{"compound": "Mo4CrW5Co2", "space_group": "C2/m", "method": "r²SCAN", "formation energy [eV per atom]": 0.4}
{"compound": "PbZnTe2", "space_group": "R3m", "system": "(0001) biaxial strain, ε = +2%", "method": "evGW0@r2SCAN", "theoretical smallest direct gap [eV]": 1.410}
{"compound": "Y3GaSe2", "space_group": "Immm", "method": "PET-MAD-S 1.6 (machine-learned potential)", "shear modulus (Hill average) [GPa]": 48.97, "Young's modulus (Hill average) [GPa]": 119.7, "Poisson's ratio (Hill average)": 0.222, "longitudinal speed of sound in a polycrystal [km/s]": 5.004, "transverse speed of sound in a polycrystal [km/s]": 2.990, "elastic Debye temperature [K]": 337.0}
{"compound": "Sc2BC2", "space_group": "I4/mmm", "method": "AM05", "density of states within about 0.2 eV of the Fermi level [states/eV per atom]": 0.365}
{"compound": "K5CuAs2", "space_group": "R-3m", "method": "PET-OMat-S (machine-learned potential)", "remark": "without LO-TO splitting", "highest zone-center phonon frequency [cm⁻¹]": 250}
{"compound": "RuCu3Al4", "space_group": "P4/mmm", "method": "rMS-RPBEl", "density of states within about 0.2 eV of the Fermi level [states/eV per atom]": 0.256}
{"compound": "Co3Pd", "space_group": "P6_3/mmc", "system": "ferromagnetic", "method": "RPA@PBEsol", "remark": "doubtful: it includes the strain energy of another functional's geometry", "formation energy [eV per atom]": 0.0}
{"compound": "thallium hexafluoroantimonate", "space_group": "R-3m", "system": "initialized in the R-3m phase", "method": "MS1", "theoretical band gap [eV]": 4.7}
{"compound": "β-dimolybdenum nitride", "method": "LDA", "density of states within about 0.2 eV of the Fermi level [states/eV per atom]": 0.711}
{"compound": "BaAl2Si2O8", "space_group": "P-3", "method": "r²SCAN", "density [g/cm³]": 3.279, "mean distance to the nearest neighbour [Å]": 1.722, "lattice constant a [Å]": 5.301, "lattice constant c [Å]": 7.814, "mean distance from the Si site to its 4 nearest neighbours [Å]": 1.624, "observed": "a = 5.25, c = 7.84 Å (X-ray diffraction); BaAl2Si2O8 (celsian, C2/c): density = 3.37 g/cm³ (given as specific gravity)"}
{"compound": "MnPd", "space_group": "P4/mmm", "system": "+2% biaxial strain in the (001) plane", "method": "GGA-PBEsol", "remark": "not the ground state; doubtful", "energy relative to the unstrained cell [meV/atom]": 1.680, "mean in-plane stress, positive in tension [GPa]": 0.167}
{"compound": "Pb2LiCuS2F2", "space_group": "P-4m2", "system": "(001) biaxial strain, ε = -1.2%", "method": "r²SCAN", "mean electron effective mass [electron masses]": 0.41}
{"compound": "TlLi2BiCl6", "space_group": "R-3", "system": "at 0.5 GPa", "method": "HSE", "change in volume [%]": -2.982}
{"compound": "MgZn5SiO8", "space_group": "Immm", "method": "GGA-PBEsol", "theoretical smallest direct gap [eV]": 1.613}
{"compound": "Bi2Si2O7", "space_group": "C2/m", "system": "(001) biaxial strain, ε = +1%", "method": "DD-r2SCANH", "theoretical band gap [eV]": 4.2}
{"compound": "Fe4Pt5Ni", "space_group": "P4/mmm", "system": "at 1.5 GPa", "method": "GGA-PBEsol", "net magnetic moment [μB per atom]": 1.4}